Simulation summary

* Ti4LiCu (Cmmm): PET-OMat-S (machine-learned potential) bulk modulus B_0 87 GPa
* BaSrSeSO8 (P3m1), -0.5% equibiaxial strain in (10-10): r2SCAN wavenumber of the lowest-lying optical phonon at the Brillouin zone centre (negative if imaginary) -63.12 cm-1, ⟨ε_∞⟩ 2.441, mean long-wavelength refractive index 1.562
* A15 trichromium silicide: HSEsol cell volume per atom 10.8 Å^3/atom; vs experiment: volume = 11.81 Å³/atom (diffraction)
* SrMgGe (Pnma): revM06 computed bandgap 1.52 eV